First-principles data

## ZrInN2 (space group P4/mmm), 1 + 1 superlattice
DFT-PBE results
average DOS within approximately ±0.4 eV of the Fermi level: 0.287 states/eV per atom

## FeSe2 (space group Pa-3, #205)
DFT-PBEsol results
remark: doubtful
average DOS within approximately ±0.4 eV of the Fermi level: 0.181 states/eV per atom

## NbTaN2 (space group P-6m2, #187), (1,1) superlattice
RPBE results
average DOS within approximately ±0.4 eV of the Fermi level: 0.093 states/eV per atom

## L12 AlCu3 (space group Pm-3m)
DFT-PBE results
average DOS within approximately ±0.4 eV of the Fermi level: 0.283 states/eV per atom

## WSTe (space group F-43m), on the lattice of ReSTe
DFT-PBEsol results
average DOS within approximately ±0.4 eV of the Fermi level: 0.610 states/eV per atom

## PbAg (space group P4/mmm, #123)
PW91 results
average DOS within approximately ±0.4 eV of the Fermi level: 0.366 states/eV per atom

## AlB2 (space group P6/mmm, #191)
DFT-PBEsol results
average DOS within approximately ±0.4 eV of the Fermi level: 0.129 states/eV per atom
ω_max(Γ) of the simulation cell: 975.8 1/cm

## LaCa (space group P4/mmm, #123)
DFT (LDA) results
average DOS within approximately ±0.4 eV of the Fermi level: 1.644 states/eV per atom
modulus of rigidity (Hill average): 12.15 GPa
Hill-averaged Young's modulus: 31.58 GPa
ω_max(Γ) of the simulation cell: 184.7 1/cm
Poisson's ratio (Hill): 0.300
aggregate compressional wave velocity V_P: 3.163 km/s

## Ir
RPBE results
average DOS within approximately ±0.4 eV of the Fermi level: 0.970 states/eV per atom

## Rb3W (space group Fm-3m)
DFT-PBEsol results
remark: doubtful
average DOS within approximately ±0.4 eV of the Fermi level: 2.954 states/eV per atom

## ZnMg (space group Pmma, #51)
LAK results
average DOS within approximately ±0.4 eV of the Fermi level: 0.244 states/eV per atom

## Pb3La (space group Pm-3m, #221)
DFT-PBEsol results
average DOS within approximately ±0.4 eV of the Fermi level: 0.608 states/eV per atom
modulus of rigidity (Hill average): 23.99 GPa
Hill-averaged Young's modulus: 62.86 GPa
elastic constant C11: 76.24 GPa
elastic constant C12: 44.66 GPa
elastic constant C44: 31.75 GPa

## Cu
DFT-PBEsol results
average DOS within approximately ±0.4 eV of the Fermi level: 0.326 states/eV per atom
modulus of rigidity (Hill average): 59.13 GPa
Hill-averaged Young's modulus: 158.5 GPa
elastic constant C11: 205.6 GPa
elastic constant C12: 145.2 GPa
elastic constant C44: 92.49 GPa
measured: shear modulus 44.1 GPa (291 K), Young's modulus 123 GPa (fcc), C11 176.2 GPa (fcc), C12 122.5 GPa (fcc, single crystal, 298 K), C44 75.3 GPa

## B2 IrY (space group Pm-3m, #221)
revTPSS results
average DOS within approximately ±0.4 eV of the Fermi level: 0.398 states/eV per atom

## TiZr3C4 (space group Pm-3m, #221)
WC results
average DOS within approximately ±0.4 eV of the Fermi level: 0.168 states/eV per atom

## Au
DFT (LDA) results
average DOS within approximately ±0.4 eV of the Fermi level: 0.302 states/eV per atom

## AlTi (space group P-3m1, #164), (4,4) superlattice
DFT-PBEsol results
average DOS within approximately ±0.4 eV of the Fermi level: 0.868 states/eV per atom

## TiMo2B6 (space group R-3m)
DFT-PBEsol results
average DOS within approximately ±0.4 eV of the Fermi level: 0.399 states/eV per atom
modulus of rigidity (Hill average): 194.7 GPa
Hill-averaged Young's modulus: 478.9 GPa
ω_max(Γ) of the simulation cell: 891.4 1/cm
MoB2–TiB2 mixing energy (P6/mmm endmembers as reference): -28.81 meV atom⁻¹
Poisson's ratio (Hill): 0.230

## Be (space group P6_3/mmc, #194)
r²SCAN+D4 results
remark: doubtful
average DOS within approximately ±0.4 eV of the Fermi level: 0.060 states/eV per atom

## V3Ta (space group Fm-3m, #225)
DFT (LDA) results
average DOS within approximately ±0.4 eV of the Fermi level: 1.493 states/eV per atom
mixing enthalpy (reference states: V and Ta, both in space group Im-3m): 43.56 meV atom⁻¹

## Pt
DFT-PBE results
average DOS within approximately ±0.4 eV of the Fermi level: 1.557 states/eV per atom

## Pd3Cu (space group Pm-3m, #221)
DFT-PBE results
average DOS within approximately ±0.4 eV of the Fermi level: 0.921 states/eV per atom

## HfTiC2 (space group P4/mmm)
DFT (r2SCAN) results
average DOS within approximately ±0.4 eV of the Fermi level: 0.137 states/eV per atom

## LuLa3S4 (space group Pm-3m, #221)
DFT-PBE results
average DOS within approximately ±0.4 eV of the Fermi level: 0.479 states/eV per atom
LaS–LuS mixing energy (Fm-3m endmembers as reference): 72.79 meV atom⁻¹